When B2Co2Pr (space group I4/mmm, #139) is calculated with PBEsol+U, the density of states within about 0.4 eV of the Fermi level is 0.419 states/eV per atom, the spin polarisation near the Fermi level is 3.78 % and the largest spin moment on one atom is 2.008 μB.
When Cd2MgTe3 (space group P3m1, #156) is calculated with TPSSh, the calculated band gap is 1.82 eV.
When CaGeInRh3 (space group P-6m2, #187) is calculated with r2SCAN, the energy of formation is -0.56 eV/atom.
We ran EAM (force field) on CoNiFe (space group Imm2) (remark: without LO-TO splitting) and found that its top optical phonon is 265 cm-1.
When In3PdPt2Zn3Zr3 (space group Imm2, #44) (at 20 GPa) is calculated with r2SCAN, the calculated band gap is 0.00 eV.
We ran MACE-MPA-0 (machine-learned potential) on Nb4InZnC2 (space group P-6m2) and found that its lowest optical phonon at the zone centre (negative if imaginary) is 63.69 cm⁻¹.
We ran PET-OMat-S (machine-learned potential) on As3Ba3In2P (space group C2, #5) (at 3 GPa) and found that its volume is 30.5 Å³/atom.
We ran r2SCAN on Ca4O9Ta2 (space group P6_3/m, #176) and found that its calculated band gap is 5.07 eV.
When kesterite CZTSe (+1% biaxial strain in the (100) plane) is calculated with vdW-DF3-opt1, the energy relative to the unstrained cell is 0.871 meV/atom and the mean in-plane stress, positive in tension is 0.647 GPa.
We ran MACE-MPA-0 (machine-learned potential) on Sc2AlN3 (space group I4/mmm) (+1% biaxial strain in the (001) plane) and found that its volume is 10.8 Å³/atom.
When CdSe4TeZn4 (space group R3m, #160) (+1.6% biaxial strain in the (11-20) plane) is calculated with r2SCAN, the lowest optical phonon at the zone centre (negative if imaginary) is 26.96 cm⁻¹.
When MoSSe (space group P2_1/m, #11) is calculated with PBEsol+DMFT, the calculated band gap is 0.00 eV. In the lab, MoSSe (Janus 1H monolayer, P3m1) shows an optical gap of 1.75 eV (monolayer, 77 K, photoluminescence).